Computed values

compound, space group, case, method, remark, calculated band gap [eV], measured
H2AlCl5, "P1, triclinic", -, HSE06+D3(BJ), -, 6.7, -
ScInAlN3, C2/c, "(010) surface, 9.3 Å film", r²SCAN, doubtful: the gap is so narrow that the bands may be crossed or inverted, 0.1, -
LiFeSi2O6, "C2/c, monoclinic", "(001) facet, 9.9 Å film", HSE06, not the ground state, 1.9, -
Pt5AgZn6, "Cmmm, orthorhombic", -, vdW-DF2, -, 0.0, -
Ti2Ru5Al3, "P2/m, monoclinic", -, HSE06, -, 0.0, -
Zr3Se4Te2, "C2/m, monoclinic", -, MS1, -, 0.0, -
PtAl2In2Ga, P-4m2, -, PBEsol, -, 0.0, -
Au4SiO4, P42/n, -, HSE06, -, 1.8, -
Ba3In2BiSb3, Cm, -, r²SCAN, -, 0.0, -
Ni2GaP, -, "(010)-oriented slab, about 8 Å thick (on the ordered crystal's own axes), with As for the outermost P", r²SCAN, -, 0.0, -
double perovskite Ca2FeOsO6, -, "(010) facet, 11.0 Å film", HSE06, doubtful, 1.7, bulk Ca2FeOsO6 (P21/c): band gap 1.2 eV
NbPd2, "I4/mmm, tetragonal", "(100) facet, 6.7 Å film", mBEEF, -, 0.0, -
HgZn2S2Te, Imm2, "(100) surface, 8.0 Å film", SG4, -, 1.5, -
ScAsS3, P21/m, -, rVV10, -, 0.9, -
CsRbAs3, "Fmmm, orthorhombic", -, HSE06, -, 0.9, -
Pd6CuAs, I4/mmm, "(100) surface, 6.1 Å film", HSE06, -, 0.0, -